Computed values

In the lab, NaFeAs (P4/nmm) shows an ordered moment of 0.17 μB (for Fe). r2SCAN gives NaFeAs in P-62m a largest atomic moment of 3.14 μB, a magnetisation of 0.00 T, a size of the spin polarisation at Fermi level of 0.0 % and a lead of parallel spins over the best other order of -177 meV per magnetic atom.